First-principles data

Compound  Symmetry  Case  Method  Remark  Highest optical phonon frequency at Γ [cm-1]  lab value
cubic CoFeWSi  F-43m, No. 216  -  optB88-vdW  without LO-TO splitting  277  -
rhombohedral Zn4BeS3Te2  R3m, No. 160  -  PBEsol  without LO-TO splitting  503  -
Ca3AlO4F  I4/mcm  on the lattice of Sr3AlO4F  PBEsol  without LO-TO splitting  684  -
monoclinic NbLa2KO6  C2/m, No. 12  +2% biaxial strain in (001), no Poisson relaxation  HSE06  without LO-TO splitting  799  -
tetragonal Cu2AuAsTe4  I-42m, No. 121  fixed AgCu2AsTe4 cell  PBEsol  without LO-TO splitting  190  -
orthorhombic ordered Al0.5In0.5P0.25As0.25Sb0.5  Fmm2, No. 42  ε_[100] = -1%, uniaxial  r2SCAN  without LO-TO splitting  368  -
chalcopyrite copper aluminium disulphide  -  +3% biaxial strain in (110), no Poisson relaxation  PET-OMAD-S (machine-learned potential)  without LO-TO splitting  397  unstrained CuAlS2 (I-42d): highest zone-centre phonon = 446 cm⁻¹ (single crystal, 300 K, Raman scattering)
cubic AlCuNiZr  F-43m, No. 216  -  PET-OMAD-S (machine-learned potential)  without LO-TO splitting  272  -